DFT results

| formula | space group | case | method | result | measured |
|---|---|---|---|---|---|
| PPb | P-3m1 | - | LDA (VWN) | DOS within ~0.2 eV of EF 0.604 states/eV per atom; average Fermi velocity 7.319 10⁵ m/s | - |
| Al₃Cu₂PtSc₃ | P-62m | - | MS-B86bl | mean atomic volume 17 A^3/atom | - |
| Ba₂Lu₂O₅ | P4/mmm | - | SOGGA | bulk modulus 105 GPa | - |
| Ge2Si3C2 | R3m | at 3 GPa | GGA-PBEsol | DOS within ~0.4 eV of EF 0.182 states/eV per atom | - |
| ilmenite-type MgO₃Ti | - | R-3 order with 25% unlike pairs | r²SCAN | mean atomic volume 10 A^3/atom | MgO3Ti (R-3): volume 10.25 Å³/atom (diffraction) |
| Cu₂FePd | I-4m2 | - | DFT-LDA | lowest zone-center optical phonon frequency (negative if imaginary) 163.3 1/cm | - |
| GeSi5 | P3m1 | - | r²SCAN | calculated density 2.877 g/cm³; mean nearest-neighbor separation 2.365 angstrom; a 3.853 angstrom; c 19.12 angstrom; average nearest-neighbor distance at the 4-coordinate Ge site 2.385 angstrom | - |
| BaCaHgP2 | P1 | P1 order with 57% unlike pairs | GGA-PBEsol | energy relative to the ordered Cmc21 structure 51.01 meV/atom | - |